{"compound": "WC-type niobium nitride", "space_group": "P-6m2", "system": "(11-20) facet, 8.9-Å-thick slab", "method": "PW91", "mean density of states in a window of roughly ±0.2 eV centred on EF [states/eV per atom]": 0.557}
{"compound": "SC16 gallium arsenide", "method": "LDA", "mean atomic volume [Å^3/atom]": 20.4, "experimental value": "GaAs (F-43m): volume = 22.59 Å³/atom (diffraction)"}
{"compound": "GeO2", "system": "(001) film, about 11 Å thick, with Se for the outermost O", "method": "PBE0@PBE", "E_vac − E_VBM [eV]": 7.48}
{"compound": "TaNbCN", "space_group": "P-6", "method": "PET-OMat-S (machine-learned potential)", "Hill shear modulus [GPa]": 149.1, "isotropic Young's modulus in the Voigt–Reuss–Hill (VRH) scheme [GPa]": 379.5, "C11 [GPa]": 449.9, "C12 [GPa]": 202.6, "C13 [GPa]": 152.2, "C33 [GPa]": 601.8}
{"compound": "Si4Ge3Sn", "space_group": "P3m1", "system": "neutral silicon vacancy defect (next to 4 Si), calculated in a cell of 32 atoms", "method": "LAK", "mean density of states in a window of roughly ±0.4 eV centred on EF [states/eV per atom]": 0.169}
{"compound": "Ga2Al2SiO8", "space_group": "C2/m", "method": "MACE-MPA-0+D3(BJ) (machine-learned potential)", "remark": "without LO-TO splitting", "highest Γ-point phonon frequency [cm-1]": 901}
{"compound": "WMo3S6Se2", "space_group": "Pmm2", "system": "bismuth-for-selenium substitution, 1 in every 4 substituted", "method": "PBE+D3(BJ)", "ΔE_sub [eV]": 2.09}
{"compound": "Ni2CuAl3", "space_group": "P4mm", "system": "manganese-for-nickel substitution (next to 9 Al, 1 Cu and 4 Ni), 1 in every 8 substituted", "method": "r2SCAN+rVV10", "mean density of states in a window of roughly ±0.4 eV centred on EF [states/eV per atom]": 0.378, "spin polarization around the Fermi energy [%]": -13.59, "net spin magnetic moment per cell [Bohr magnetons]": 2.57, "highest spin moment of any atom [Bohr magnetons]": 2.404}
{"compound": "SnSi5", "space_group": "P2_1/m", "system": "neutral silicon vacancy defect (site 3 of 5), in the tin-rich limit, using a cell of 24 atoms", "method": "GGA-PBEsol", "formation enthalpy [eV]": 2.14}
{"compound": "AsSbCl3I3", "space_group": "P3", "method": "r2SCAN+D3(BJ)", "calculated minimum direct energy gap [eV]": 3.020}
{"compound": "Ge2Sb2Se2S3", "space_group": "Cm", "method": "LDA", "remark": "doubtful: the cell and its end members may not have kept one structure", "formation energy referenced to the Cm phases of Ge2Sb2Se5 and Ge2Sb2S5 [meV/atom]": 4.960}
{"compound": "K2TaNbO6", "space_group": "Pm", "system": "hafnium-for-niobium substitution, 1 in every 4 substituted", "method": "r²SCAN", "remark": "doubtful", "net spin magnetic moment per cell [Bohr magnetons]": 1}
{"compound": "RbKCu2O4", "space_group": "Amm2", "method": "GGA-PBEsol", "softest optical mode frequency at q = 0 (negative if unstable) [cm-1]": 76.62}
{"compound": "CuPt-ordered AlGaAs2", "system": "(11-20) facet, 8.1-Å-thick slab", "method": "HSE06@PBE", "E_vac − E_VBM [eV]": 5.52}
{"compound": "WNi4", "space_group": "I4/m", "method": "MEAM (force field)", "mean atomic volume [Å^3/atom]": 11.7, "experimental value": "volume = 11.67 Å³/atom (diffraction)"}
{"compound": "D019 ZrNi3", "space_group": "P63/mmc", "system": "neutral Zr-on-Ni antisite, 24-atom cell, Ni-rich", "method": "GGA-PBEsol", "formation enthalpy [eV]": 4.15}
{"compound": "Al3B2P5", "space_group": "Imm2", "system": "(100) facet, 3.6-Å-thick slab", "method": "PET-OMAD-S (machine-learned potential)", "surface energy γ [J m⁻²]": 0.85}
{"compound": "cubic tungsten(VI) oxide", "system": "nitrogen-for-oxygen substitution, x_N = 8.33%", "method": "GGA-PBE", "net spin magnetic moment per cell [Bohr magnetons]": 1, "highest spin moment of any atom [Bohr magnetons]": 0.386}
{"compound": "MgCd3O4", "space_group": "Amm2", "method": "SevenNet-l3i5 (machine-learned potential)", "E_form [eV/atom]": -1.38}
{"compound": "NbWS2Se2", "space_group": "P3m1", "system": "phosphorus-for-selenium substitution (next to 3 Nb), 1 in every 8 substituted", "method": "LDA", "remark": "doubtful: it includes the strain energy of another functional's geometry", "ΔE_sub [eV]": 1.56}
{"compound": "TiTaAlC", "space_group": "P-3m1", "system": "(10-10) facet, 8.0-Å-thick slab", "method": "GGA-PBE", "mean nearest-neighbour distance [Å]": 2.273, "separation of the film's two opposite outermost atomic planes [Å]": 7.024, "minimum nearest-neighbour distance [Å]": 2.054}
{"compound": "InGaSe2", "space_group": "R3m", "system": "two-dimensional crystal, 1L", "method": "PBE0@PBE", "remark": "doubtful", "E_vac − E_VBM [eV]": 6.88}
{"compound": "Sb2Se3 (antimony triselenide)", "system": "two-dimensional crystal", "method": "SCAN", "EA [eV]": 4.47}
{"compound": "Cu (copper)", "space_group": "Fm-3m", "system": "(110) facet, 3.8-Å-thick slab", "method": "GGA-PBEsol", "mean density of states in a window of roughly ±0.2 eV centred on EF [states/eV per atom]": 0.365}
{"compound": "MgCdZn3Se5", "space_group": "R3m", "method": "GGA-PBEsol", "E_form [eV/atom]": -0.73}
{"compound": "InGa2As2Sb", "space_group": "P3m1", "system": "(11-20) facet, 4.3-Å-thick slab", "method": "r2SCAN+D3(BJ)", "calculated band gap Eg [eV]": 1.67}
{"compound": "WAs", "space_group": "I4_1md", "method": "AM05", "mean density of states in a window of roughly ±0.2 eV centred on EF [states/eV per atom]": 0.620, "mean Fermi speed [10⁵ m/s]": 4.151}
{"compound": "Al2O3 (aluminum oxide)", "space_group": "Pnnm", "system": "(010) facet, 19.4-Å-thick slab", "method": "HSE06@PBE", "calculated band gap Eg [eV]": 4.96, "experimental value": "bulk Al2O3 (phase not stated): band gap = 8.8 eV (approximate)"}
{"compound": "TaGa2Al", "system": "(100) film, about 8 Å thick, with In for the outermost Al", "method": "optB86b-vdW", "vacuum work function [eV]": 4.55}
{"compound": "PtNiAl2", "space_group": "Pmn2_1", "system": "(100) facet, 6.2-Å-thick slab", "method": "GGA-PBE", "surface energy γ [J m⁻²]": 1.59}
{"compound": "CuPt-ordered Ga2PAs", "space_group": "R3m", "system": "neutral arsenic vacancy defect, calculated in a cell of 28 atoms", "method": "GGA-PBE", "average outward breathing displacement of the defect's nearest neighbours [Å]": -0.229, "displacement d_max of the most displaced host atom [Å]": 0.465}
{"compound": "wurtzite zinc telluride", "space_group": "P6_3mc", "system": "(11-20) facet, 6.5-Å-thick slab", "method": "GGA-PBEsol", "E_vac − E_VBM [eV]": 5.52, "experimental value": "ZnTe (phase not stated): ionisation energy = 5.76 eV (photothreshold)"}